| Compound | Space group | Case | Theory | Remark | Result | experiment |
|---|---|---|---|---|---|---|
| ordered Ba$_{0.2}$Sr$_{0.8}$O | R$\bar{3}$m | - | r2SCAN+rVV10 | - | volume 17.7 Å³/atom | - |
| CaAl2Si2 | P-3m1 | - | r²SCAN | - | energy of formation -0.36 eV/atom | - |
| Hf2CS MAX phase | P63/mmc | - | r²SCAN | - | volume 14.8 Å³/atom | - |
| Mn$_3$Ga$_2$O$_8$ | C2/m | - | r²SCAN | not an altermagnet | spin polarisation of a current along its best direction 0.00 %; largest altermagnetic splitting 0.00 eV; mean altermagnetic splitting 0.000 eV | - |
| Sr2ScF7 | P21/c | - | r2SCAN+rVV10 | - | net moment 0.00 μB/atom | - |
| Ti$_2$NbB$_4$ | Immm | - | r²SCAN | - | density 5.54 g/cm³; energy above competing phases 36 meV/atom; cohesive energy 6.74 eV/atom; states at Fermi level 0.29 per eV per atom | - |
| Hf2TiN2 | C2/m | (010) surface | r²SCAN | - | surface energy 1.77 J/m2 | - |
| BiTe | P-3m1 | - | optB86b-vdW | - | volume 34.7 Å³/atom | volume 33.94 Å³/atom (diffraction) |